## Li2BaMgP2O8 (P-3m1)
PBEsol results
minimum optical phonon frequency ω_min at the Γ point (imaginary modes negative): -180.8 cm-1
direction-averaged optical dielectric constant: 2.896
zero-frequency electronic refractive index (directional average): 1.702
birefringence n∥ − n⊥ relative to the optic axis: -0.022

## ordered Ge0.75Si0.25 (No. 12), +3% uniaxial deformation along [001]
Tersoff (force field) results
elastic strain energy: 8.558 meV per atom
uniaxial normal stress (compression negative): 4.157 GPa

## ordered Sc0.75Al0.25N (No. 139)
RPBE results
theoretical VBM–CBM gap: 0.38 eV

## ordered MoSe0.5Te1.5 (No. 156), +1.6% uniaxial deformation along [0001]
PBE0 results
remark: doubtful: the pseudopotential, basis or grid may have caused an error
theoretical smallest direct gap: 1.990 eV

## MoS4Zr (No. 187), +1% (0001) biaxial strain
rev-vdW-DF2 results
lattice parameter a: 3.389 Å
lattice parameter c: 12.19 Å
ρ: 4.320 g/cm³
average nearest-neighbor distance: 2.504 Å
distance from zirconium to the closest atom in its first coordination shell: 2.542 Å
maximum distance from Zr to its first-shell neighbors: 2.542 Å

## BaO6SrTi2 (No. 6), at 6 GPa
PBEsol+U results
remark: doubtful
theoretical smallest direct gap: 2.535 eV
expt.: BaO6SrTi2 (alloy, Pm-3m): smallest direct gap 3.96 eV (film, optical transmittance)

## GeO8Si2Sn (No. 47)
PBEsol results
lattice parameter a: 2.867 Å
cell parameter along the b axis: 6.264 Å
lattice parameter c: 6.274 Å
ρ: 5.533 g/cm³
average nearest-neighbor distance: 1.840 Å
distance from oxygen to the closest atom in its first coordination shell: 1.804 Å

## ordered Sn0.125Si0.875C (No. 160), -0.5% (0001) biaxial strain
PBE results
volume: 11.1 Å3/atom

## S4SnZr, two-dimensional structure
HSE03 results
CBM depth below vacuum: 6.22 eV

## LuRu5 (No. 191)
LDA (VWN) results
electronic density of states near the Fermi level (within about 0.2 eV): 1.915 states/eV per atom
maximum local spin moment: 0.000 μB

## HfN4V3 (No. 65)
PBE results
remark: doubtful
ρ: 8.338 g/cm³
average nearest-neighbor distance: 2.105 Å
lattice parameter a: 5.980 Å
cell parameter along the b axis: 8.546 Å
lattice parameter c: 3.019 Å
avg. NN distance at the V site (6 neighbors): 2.114 Å

## ordered Sn0.25Si0.75O2 (No. 5), -1.2% (001) biaxial strain
revPBE+D3(BJ) results
theoretical smallest direct gap: 3.696 eV